DFT results

cubic Cu3N by DFT (PBEsol) (remark: without LO-TO splitting) -> highest zone-center phonon 678 cm⁻¹; vs observed: Cu3N (cubic anti-ReO3, Pm-3m): highest zone-centre phonon 629.1 cm⁻¹ (film, FTIR reflectivity and transmissivity)
ordered Ta0.5Nb0.5S0.5Se1.5 [P3m1] by PBE+rVV10L -> theoretical band gap 0.00 eV
BiSbTe3 [Cm] by PBE+D3(BJ) -> lattice constant a 15.37 Å, lattice constant b 4.278 Å, lattice constant c 9.685 Å, density 7.462 g/cm³, mean distance to the nearest neighbour 2.943 Å, β of the conventional cell 94.12 °
VTa2C3 [C2/m], chemically ordered, C2/m by PET-OMat-S (machine-learned potential) -> volume 10.6 Å³ per atom
BiAl2LaO6 [R32] by DFT (PBE) -> volume 11.1 Å³ per atom
SnCSi14 [P-42m] by GFN1-xTB (tight binding) -> volume 20.8 Å³ per atom
SnHfSe4 [P-3m1], in the HfSnS4 lattice by DFT (LDA) -> theoretical band gap 0.00 eV
ordered Sc0.5In0.5N [P4/mmm] by DFT (r2SCAN) -> static dielectric constant 51.4
cubic TiBaO3 by DFT (PBE) -> bulk modulus 163 GPa; vs observed: bulk modulus 200 GPa (cubic perovskite)
In2Ga2AlP5 [Cm], -1% biaxial strain in the (010) plane by DFT (PBEsol) -> hole mass (harmonic mean over directions) 0.222 m_e, energy relative to the unstrained cell 2.294 meV/atom, mean in-plane stress, positive in tension -1.607 GPa
ZnCdGeO4 [Imma] by DFT (PBEsol) -> volume 11.6 Å³ per atom
AlRuTi5C3 [R3m], +2% uniaxial strain parallel to [0001] by DFT (LDA) -> density of states within about 0.2 eV of the Fermi level 0.452 states/eV per atom, energy relative to the unstrained cell 4.772 meV/atom, uniaxial stress, positive in tension 5.981 GPa
TlCsF2 [P4/mmm] by DFT (PBEsol) -> density 6.556 g/cm³, mean distance to the nearest neighbour 2.868 Å, lattice constant a 4.071 Å, lattice constant c 5.736 Å, mean distance from the Tl site to its 6 nearest neighbours 2.875 Å
ZrTi2V2N5 [Immm], +1% biaxial strain in the (001) plane by WC -> theoretical band gap 0.00 eV
ScYN2 [P4/mmm] by WC -> lowest optical phonon at the zone centre (negative if imaginary) -152.2 cm⁻¹
InY2N3 [P-3m1], in the Sc2InN3 lattice by PET-OMat-S (machine-learned potential) -> shear modulus (Hill average) 134.6 GPa, Young's modulus (Hill average) 351.2 GPa, elastic constant C11 482.4 GPa, elastic constant C12 205.2 GPa, elastic constant C13 222.4 GPa, elastic constant C33 427.7 GPa
ordered Sn0.5Si0.5O2 [I41md] by DFT (PBEsol) -> volume 10.0 Å³ per atom
HfN [P63/mmc] by LDA (VWN) (remark: doubtful) -> mean Fermi velocity 5.015 10⁵ m/s
ZnSc3 [Pm-3m] by PET-OMat-S (machine-learned potential) (remark: without LO-TO splitting) -> highest zone-center phonon 246 cm⁻¹
InGaAl4As6 [C222], +2.4% biaxial strain in the (001) plane by PET-MAD-S 1.6+D3(BJ) (machine-learned potential) -> volume 23.9 Å³ per atom
K6Co2O5 [P42/mnm] by PBE+U -> magnetic moment 0.00 μB per atom
ordered Mg0.5Hg0.5F2 [Cmmm] by DFT (PBE) -> volume 14.4 Å³ per atom
CuGaO2 [P3m1], +1% biaxial strain in the (0001) plane, other dimensions held by PBE+D3(BJ) -> density of states within about 0.4 eV of the Fermi level 0.399 states/eV per atom, spin polarisation near the Fermi level -19.06 %, largest spin moment on one atom 0.278 μB
ordered Ge0.25Si0.75 [R3m], under biaxial strain of +2% in the (0001) plane by GFN1-xTB (tight binding) (remark: without LO-TO splitting) -> highest zone-center phonon 409 cm⁻¹; vs observed: Ge0.25Si0.75 (diamond-type random alloy, Fd-3m): highest zone-centre phonon 502 cm⁻¹ (film, 300 K, Raman scattering)